Simulation summary

r2SCAN+D3(BJ)-ATM run on Cd3O2S (Cc), As-on-S substitution (As_{S}), substituted fraction x = 1/6 finished: total magnetization of the cell = 1 Bohr magnetons, highest spin moment of any atom = 0.383 Bohr magnetons
GGA-PBEsol run on Cu2Ni3Ge2 (R-3m), neutral Cu vacancy defect (Vac_{Cu}), relative to the pure elements, supercell of 28 atoms finished: defect formation energy = 0.83 eV
GGA-PBEsol run on Nb9Mo7 (Pm-3m), W-on-Nb substitution (W_{Nb}) (next to 8 Nb), substituted fraction x = 1/18 finished: electronic density of states near the Fermi level (within about 0.4 eV) = 0.686 states/eV per atom
r²SCAN run on IrPd2Te6 (P-31m), (10-10) surface, 12.3 Å film finished: calculated E_g = 0.00 eV
HSEsol run on CuCd6InO8 (P-42m), neutral O vacancy defect (Vac_{O}) (next to 3 Cd and 1 Cu), 32-atom host supercell finished: total magnetization of the cell = 0.928 Bohr magnetons, highest spin moment of any atom = 0.733 Bohr magnetons
LDA run on HfGaAl (P4/nmm) (remark: without LO-TO splitting) finished: highest Γ-point phonon frequency = 342 cm^-1
GGA-PBEsol run on Mn3FeAu8Zn4 (Pm-3m) finished: mixing enthalpy with respect to Fm-3m MnAu2Zn and Fm-3m FeAu2Zn = -2.748 meV per atom
GGA-PBEsol run on Sr2ZnGeN (P21/m) finished: electronic density of states near the Fermi level (within about 0.2 eV) = 0.519 states/eV per atom, G_Hill = 27.16 GPa, modulus of elasticity (Hill average) = 69.22 GPa, Poisson's ratio (Voigt–Reuss–Hill average) = 0.274, polycrystalline P-wave velocity = 4.262 km/s, transverse wave speed c_T in a polycrystalline solid = 2.377 km/s
GGA-PBEsol run on ScTiCo2, thin film exposing the (110) face, ~8 Å thick, outermost Sc replaced by Y finished: mean nearest-neighbor separation = 2.466 angstrom, vertical distance between the top and bottom atoms = 7.279 angstrom, nearest-neighbour distance from a substitution site to the rest of the slab = 2.832 angstrom
HSE03 run on Ga5Al7 (C2/m), (100) surface, 19.7 Å film finished: calculated E_g = 0.00 eV
r²SCAN run on In2Sn5 (Immm) finished: a-axis length = 3.403 angstrom, b = 4.557 angstrom, lattice parameter c = 25.05 angstrom, density ρ = 7.038 g/cm³, mean nearest-neighbor separation = 3.202 angstrom, minimum nearest-neighbour distance = 3.140 angstrom
GGA-PBEsol run on ordered GaAs0.75Sb0.25 (I-42m), neutral Sb vacancy defect (Vac_{Sb}), 40-atom host supercell (remark: doubtful: the moment doesn't fit the electron count, so bands are partly filled on this k-mesh) finished: total magnetization of the cell = 0.696 Bohr magnetons, highest spin moment of any atom = 0.039 Bohr magnetons
r²SCAN run on CoNi2(001) surface (I41/amd), 5.2 Å thin film finished: surface energy per unit area = 2.53 J/m2
AM05 run on NbGa5Se9 (P1), large pair separation (remark: doubtful: it includes the strain energy of another functional's geometry) finished: pair interaction energy E_int (negative values indicate attraction) = -0.032 eV
HSE run on RuAl8(001) surface (I4/mmm), 7.8 Å thin film finished: workfunction = 4.43 eV
r²SCAN run on GaSnBi(100) surface (I4mm), 12.0 Å thin film finished: electronic density of states near the Fermi level (within about 0.2 eV) = 0.450 states/eV per atom
GGA-PBEsol run on MnPt5(010) surface (Cmmm), 11.7 Å thin film finished: net spin moment = 0.73 μB per atom
HSE run on SnN2 (Pa-3) finished: calculated E_g = 2.43 eV
HSE run on ordered InAs0.8Sb0.2 (Cm), neutral In interstitial (In_{i}), 30-atom host supercell finished: calculated HOMO-LUMO energy gap ΔE_HL = 0.000 eV
r²SCAN run on ordered Sr0.5Ca1.5IrRh3 (R3m) finished: density ρ = 9.265 g/cm³, mean nearest-neighbor separation = 2.786 angstrom, a-axis length = 5.397 angstrom, lattice parameter c = 25.78 angstrom, mean interatomic distance between calcium and its 16 nearest neighbouring atoms = 3.165 angstrom, mean interatomic distance between strontium and its 16 nearest neighbouring atoms = 3.199 angstrom
r2SCAN+D3(BJ)-ATM run on Ag8In3 (C2/m) finished: formation enthalpy = -0.05 eV atom⁻¹
HSE run on Ba2ScIrO6 (Fm-3m), neutral Sc interstitial (Sc_{i}), 30-atom host supercell finished: electronic density of states near the Fermi level (within about 0.4 eV) = 0.037 states/eV per atom, spin polarisation near the Fermi level = -75.71 %, total magnetization of the cell = 3 Bohr magnetons, highest spin moment of any atom = 0.982 Bohr magnetons
r²SCAN run on Ruddlesden–Popper Sr3Ti2O7, Si-on-Ti substitution (Si_{Ti}), substituted fraction x = 1/8 finished: a-axis length = 3.875 angstrom, lattice parameter c = 20.26 angstrom, average distance from the dopant site to its 6 nearest neighbors = 1.840 angstrom, change in average atomic volume = -1.798 %
rSCAN run on KBe2BO3F2 (R32) finished: calculated maximum bandgap in the neighbourhood of the Fermi energy = 6.950 eV, calculated HOMO-LUMO energy gap ΔE_HL = 6.950 eV; vs measured: optical gap 8.45 eV (UV absorption edge)